We ran TM on RhPd (I41/amd) (+1% uniaxial strain along [001]) and found that its atomic volume is 14 A^3/atom.
We ran MACE-MPA-0 (machine-learned potential) on Y₃As₂Bi (P-3m1) (ordered P-3m1 structure with 33% unlike-atom pairs) and found that its atomic volume is 27 A^3/atom.
We ran PBEsol on NiAgAl₄ (P4/mmm) and found that its atomic volume is 17 A^3/atom.
In the lab, H4MnAs3NS6 (R3) shows a volume of 17.63 Å³/atom (93 K, diffraction). When H₄MnAs₃NS₆ (R3) is calculated with HSE06, the atomic volume is 19 A^3/atom.
When Sr2Ca2Sb2S (I4/mmm) is calculated with MS1, the atomic volume is 34 A^3/atom.
We ran PET-OMat-S (machine-learned potential) on Li₃Cu₃P₂S₈ (P1) and found that its atomic volume is 19 A^3/atom.
We ran r2SCAN on Ru₃AlCo₃ (R3m) (remark: not the ground state; doubtful) and found that its atomic volume is 13 A^3/atom.
As measured, unstrained BaSi2 (P-3m1) has a volume of 25.20 Å³/atom (diffraction). We ran PBEsol on trigonal BaSi2 (P-3m1) (-2% uniaxial strain along [1-100]) and found that its atomic volume is 24 A^3/atom.